DFT results

* FeNiB2 [P21/m], 2 + 2 superlattice: WC (remark: doubtful: the average over energy may be far from the value at the Fermi level itself, and can even change the other way) mean density of states in a window of roughly ±0.4 eV centred on E_F 0.472 states/eV per atom
* Fe-Cu-Ni compound FeCuNi₂ [P2/m]: LAK mean density of states in a window of roughly ±0.4 eV centred on E_F 0.611 states/eV per atom, spin polarization around the Fermi energy -57.62 %, max. atomic spin moment m_s 3.114 Bohr magnetons
* As2 Nb2 P2 Ta1 V1 [Pmn2₁], 2 + 2 superlattice: GGA-PBEsol mean density of states in a window of roughly ±0.4 eV centred on E_F 0.308 states/eV per atom
* Ag2 Au1 Cu1 Pd2 Sn2 [Pm], 1 + 1 superlattice: GGA-PBE mean density of states in a window of roughly ±0.4 eV centred on E_F 0.350 states/eV per atom
* Fe2Co3Ni3 [P-4m2]: r2SCAN+rVV10 mean density of states in a window of roughly ±0.4 eV centred on E_F 0.681 states/eV per atom, spin polarization around the Fermi energy -59.66 %, max. atomic spin moment m_s 3.026 Bohr magnetons
* Hf-Zr-Al-Sn compound Hf₃Zr₃AlSn [R3̄], 2 + 2 superlattice: r²SCAN mean density of states in a window of roughly ±0.4 eV centred on E_F 1.085 states/eV per atom
* aluminum vanadium selenide AlVSe₄ [P2/m]: LDA (VWN) mean density of states in a window of roughly ±0.4 eV centred on E_F 0.530 states/eV per atom, max. atomic spin moment m_s 0.000 Bohr magnetons
* SnPbSSe [P3m1], 4 + 4 superlattice: vdW-DF-cx mean density of states in a window of roughly ±0.4 eV centred on E_F 0.097 states/eV per atom
* AuSn2Sb2 [Aea2], 1 + 1 superlattice: GGA-PBEsol (remark: doubtful) mean density of states in a window of roughly ±0.4 eV centred on E_F 0.486 states/eV per atom
* Ta-W compound TaW₃ [R3̄m]: revTPSS mean density of states in a window of roughly ±0.4 eV centred on E_F 0.398 states/eV per atom
* C1 Cr2 N3 Ti2 [Cmm2], 2 + 2 superlattice: LDA mean density of states in a window of roughly ±0.4 eV centred on E_F 0.506 states/eV per atom, spin polarization around the Fermi energy 24.53 %, max. atomic spin moment m_s 2.192 Bohr magnetons
* Mo (molybdenum) [Im3̄m]: GGA-PBE mean density of states in a window of roughly ±0.4 eV centred on E_F 0.656 states/eV per atom, isotropically averaged Drude plasma energy 8.839 eV, bulk resistivity × MFP, directional mean 5.829 10⁻¹⁶ Ω m²; vs measured: plasma energy = 7.5 eV; Mo (Im-3m): product of resistivity and mean free path = 6.2 10⁻¹⁶ Ω m² (film, 295 K, by Fuchs' model, Fuchs-Sondheimer fit of resistivity against thickness)
* HfMoC2 [P-3m1]: GGA-PBE mean density of states in a window of roughly ±0.4 eV centred on E_F 0.413 states/eV per atom
* Sr-Pt compound SrPt₂ [Fd3̄m]: GGA-PBEsol (remark: doubtful) mean density of states in a window of roughly ±0.4 eV centred on E_F 0.559 states/eV per atom
* Ti-Co-Pt-Al compound TiCoPtAl [Pmmm]: LDA (VWN) (remark: doubtful: the average over energy may be far from the value at the Fermi level itself, and can even change the other way) mean density of states in a window of roughly ±0.4 eV centred on E_F 1.014 states/eV per atom
* vanadium tantalum titanium carbide V₂TaTiC₄ [P2/m], 1 + 1 superlattice: GGA-PBE (remark: doubtful: the average over energy may be far from the value at the Fermi level itself, and can even change the other way) mean density of states in a window of roughly ±0.4 eV centred on E_F 0.429 states/eV per atom